First-principles data

RbAuSeTe2 (C2/c) by HSE06 -> calculated band gap 1.2 eV
Cd4HgTe5 (I-4m2) by rMGGAC -> calculated band gap 1.7 eV; vs lab value: Cd4HgTe5 (alloy, F-43m): band gap 1.05 eV (300 K, optical transmission)